tetragonal ScZrRuCu (P4mm) by r2SCAN => phonon-limited basal-plane resistivity at 300 K 33.20 μΩ cm, ρph(300 K) along c 22.83 μΩ cm, electron-phonon coupling constant λ 0.640, mean free path of electrons at 300 K 4.702 nm
Ti2MoRu (Fm-3m) by r2SCAN => elastic tensor component C44 48.81 GPa, isotropic Poisson ratio (VRH) 0.355, polycrystalline P-wave velocity 6.017 km s⁻¹, polycrystalline transverse sound velocity 2.851 km s⁻¹, θD from the mean sound velocity 386.9 K
VCoSi (P63mc) by HSE06 => electronic density of states near the Fermi level (within about 0.2 eV) 0.182 states/eV per atom
β-Nb2C by r2SCAN => phonon-limited basal-plane resistivity at 300 K 42.49 μΩ cm, ρph(300 K) along c 30.32 μΩ cm, electron-phonon coupling constant λ 0.336, mean free path of electrons at 300 K 5.714 nm; vs measured: Nb2C (hcp, P63/mmc): resistivity = 65 μΩ cm (298 K)
tetragonal Sr2GaO3H (I4mm) by TASK => computed lowest direct band-gap energy E_dir 4.798 eV
monoclinic Ti5Al2 (C2/m) by HSE06 => θD from the mean sound velocity 520.2 K
rhombohedral ordered Sc0.25Al0.75N (R3m), +1.5% biaxial strain in the (0001) plane by r2SCAN => min. optical phonon freq. at Γ (imag. as negative) 106.8 cm⁻¹, one-third of the trace of the high-frequency dielectric tensor 4.938, polarization-averaged long-wavelength refractive index 2.222, double refraction (ne − no) -0.060
cubic LiScCuAl (F-43m) by HSE06 => polycrystalline shear modulus in the Voigt-Reuss-Hill approximation 67.08 GPa, Young's modulus (Voigt–Reuss–Hill average) 157.8 GPa, elastic tensor component C11 143.7 GPa, elastic tensor component C12 50.12 GPa, elastic tensor component C44 85.42 GPa, isotropic Poisson ratio (VRH) 0.176
LiNbO3-type MgTiO3 (R3c) by LDA => formation enthalpy -3.32 eV per atom; vs measured: MgTiO3 (R-3): formation enthalpy = -3.26 eV/atom (298 K, Kubaschewski's thermochemical tables)
cubic SrCaAgAs (F-43m) by r²SCAN0 (remark: doubtful: the step to a band edge, which was taken from another method's bands, may not hold here) => computed lowest direct band-gap energy E_dir 0.917 eV
K2SnZn2Te4 (C2/m) by r2SCAN => atomic volume 33.1 Å^3/atom
tetragonal LaCo2SiAs (I4mm) by LDA => electronic density of states near the Fermi level (within about 0.2 eV) 0.711 states/eV per atom, degree of spin polarisation around EF 12.14 %, max. atomic spin moment ms 0.614 μ_B